At the DFT (PBEsol) level, Ge1 Si3 Ti2 (P2/c) shows an atomic volume of 14.3 Å³ per atom.
At the DFT (r2SCAN) level, Nb2 O9 Pb3 Zr1 (P4mm) (+0.8% strain applied along the [001] axis) shows an atomic volume of 13.9 Å³ per atom.
At the PET-OMat-S (machine-learned potential) level, wurtzite ZnS (P6_3mc) ((11-20) in-plane biaxial strain of -2.4%) shows an atomic volume of 19.7 Å³ per atom. When unstrained ZnS (P63mc) is measured, the volume is 19.81 Å³/atom (diffraction).
According to optB86b-vdW, WMoSi4 (P4/mmm) has an atomic volume of 13.6 Å³ per atom.
At the PBE+U level, CdCo2O4 (Fd-3m) shows an atomic volume of 10.7 Å³ per atom.
At the DFT (PBE) level, Al4 Au4 Ba1 Zr1 (P4mm) shows an atomic volume of 20.7 Å³ per atom.
According to PBE+D3(BJ), O2 Si1 (P6_222) has an atomic volume of 13.8 Å³ per atom. Experimentally, it has a volume of 13.23 Å³/atom (diffraction).
At the PBE+U level, As5 Cu6 Gd2 (I4/mmm) shows an atomic volume of 17.5 Å³ per atom.
At the MACE-MPA-0 (machine-learned potential) level, MgTaO3 (Pm-3m) shows an atomic volume of 12.7 Å³ per atom.
At the PET-MAD-S 1.6+D3(BJ) (machine-learned potential) level, Ba2 O6 Sn1 Ti1 (P4/mmm) ((110) in-plane biaxial strain of -2.25%) shows an atomic volume of 12.9 Å³ per atom.
At the SevenNet-0 (machine-learned potential) level, Hf1 Mg2 O6 Sn1 (R3) shows an atomic volume of 11.6 Å³ per atom.
At the CHGNet 0.3.0 (machine-learned potential) level, alpha-CsCl (Pm-3m) (+0.75% biaxial strain in the (001) plane) shows an atomic volume of 38.1 Å³ per atom. In experiments on unstrained CsCl (Pm-3m), the volume is 34.84 Å³/atom (diffraction).
At the DFT (PBE) level, Ga8 Ir1 Ni2 Tb3 (Immm) shows an atomic volume of 17.6 Å³ per atom.
According to rigid-ion Morse (force field), Ba2 O6 Ti1 Zr1 (P4/mmm) ((100) in-plane biaxial strain of +1%) has an atomic volume of 14.0 Å³ per atom.
According to SevenNet-l3i5 (machine-learned potential), orthorhombic LaLuO3 (-3% strain applied along the [010] axis) has an atomic volume of 14.5 Å³ per atom.
According to DFT (LDA), O5 Ta2 (Cmmm) has an atomic volume of 13.4 Å³ per atom. In the lab, O5 Ta2 (Pmmm) shows a volume of 12.73 Å³/atom (diffraction).
According to PET-OMat-S (machine-learned potential), CdSb (Pbca) has an atomic volume of 30.2 Å³ per atom. Measurements on CdSb (Pbca) find a volume of 28.46 Å³/atom (diffraction).
At the DFT (PBE) level, rhombohedral Cr2Se3 (R-3) (+2.4% biaxial strain in the (0001) plane) shows an atomic volume of 21.0 Å³ per atom. When unstrained Cr2Se3 (R-3) is measured, the volume is 19.49 Å³/atom (diffraction).
At the DFT (PBEsol) level, Si4 Ta1 Ti1 (Amm2) shows an atomic volume of 14.2 Å³ per atom.
According to non-SCC DFTB (tight binding), cubic diamond (C) ((111) in-plane biaxial strain of -0.75%) has an atomic volume of 5.6 Å³ per atom. When unstrained C (Fd-3m) is measured, the volume is 5.67 Å³/atom (diffraction).
According to DFT (PBEsol), Ge1 Pd6 Si2 (P-6) ((0001) in-plane biaxial strain of +3%) has an atomic volume of 14.5 Å³ per atom.
At the DFT (PBE) level, Se5 W1 Zr1 (I4mm) (under an applied pressure of 1.5 GPa) shows an atomic volume of 39.5 Å³ per atom.
At the DFT (r2SCAN) level, B3AlIn2N6 (P31m) shows an atomic volume of 9.7 Å³ per atom.
At the DFT (LDA) level, Pb3 Se7 Zr2 (I4/mmm) shows an atomic volume of 26.8 Å³ per atom.